Pt2NaKRb2C4 in #8 by AM05 -> volume 24.3 Å³/atom
CrMoV2 in #216, (001) biaxial strain, ε = -1.5% by GGA-PBEsol -> volume 12.8 Å³/atom
CuAu-ordered copper indium sulfide, (100) biaxial strain, ε = +2% by r²SCAN -> volume 21.7 Å³/atom; vs experiment: unstrained CuInS2 (I-42d): volume = 21.04 Å³/atom (diffraction)
β-molybdenum monoboride in #63, (010) biaxial strain, ε = +0.5% by PET-OMat-S (machine-learned potential) -> volume 10.4 Å³/atom; vs experiment: unstrained MoB (I41/amd): volume = 10.23 Å³/atom (diffraction)
AuRbCsF6 in #8, (010) biaxial strain, ε = +1% by HSE -> volume 19.4 Å³/atom
gallium niobate (GaNbO4) in #216, uniaxial strain ε = -0.75% along [110] by LAK -> volume 25.8 Å³/atom; vs experiment: unstrained GaNbO4 (C2): volume = 12.59 Å³/atom (diffraction)
tetragonal scheelite bismuth vanadate in #88 by MS1 -> volume 12.9 Å³/atom; vs experiment: BiVO4 (Pbcn): volume = 13.51 Å³/atom (diffraction)
SiAs in R-3m by rVV10 -> volume 23.6 Å³/atom
orthorhombic tridymite (silica) in #20, uniaxial strain ε = -2% along [001] by MACE-MPA-0 (machine-learned potential) -> volume 15.5 Å³/atom; vs experiment: unstrained SiO2 (C2221): volume = 15.08 Å³/atom (diffraction)
ordered Cd0.5Hg0.5Te in #25 by HSE -> volume 35.3 Å³/atom
wurtzite magnesium selenide by HSE -> volume 26.3 Å³/atom
LuHBrI in P63mc by r2SCAN+rVV10 -> volume 23.1 Å³/atom
Sn3Cd3S2Se4 in #164 by GGA-PBEsol -> volume 23.3 Å³/atom
Si2GeO6 in #8 by r²SCAN -> volume 8.7 Å³/atom
molybdenum (Mo), (111) biaxial strain, ε = +1.6% by revTPSS -> volume 15.8 Å³/atom; vs experiment: unstrained Mo (Im-3m): volume = 15.57 Å³/atom (diffraction)
Pd2ZrO6 in #162, uniaxial strain ε = -0.5% along [1-100] by GGA-PBEsol -> volume 11.2 Å³/atom
Cd2ZnC3N6 in #12, (010) biaxial strain, ε = +2% by optB88-vdW -> volume 13.0 Å³/atom
Cs2MgSiTe4 in I-42m by LDA -> volume 35.3 Å³/atom
CuLaBaO4 in #107 by r²SCAN -> volume 14.0 Å³/atom
ordered Sn0.125Si0.875 in #160, (0001) biaxial strain, ε = -2% by PET-MAD-S 1.6 (machine-learned potential) -> volume 21.1 Å³/atom
CaCuGe in P-6m2 by mBEEF (remark: doubtful: it relaxed to a cell whose proportions differ from the given one's by over 8%) -> volume 20.6 Å³/atom; vs experiment: CaCuGe (Pna21): volume = 19.46 Å³/atom (diffraction)
CsSrCl3 in P4/mbm by PBEsol+D3 -> volume 34.0 Å³/atom
TiIn2ZnO6 in #146 by vdW-DF-cx -> volume 11.6 Å³/atom
gallium antimonide (GaSb) in #36 by optPBE-vdW -> volume 30.4 Å³/atom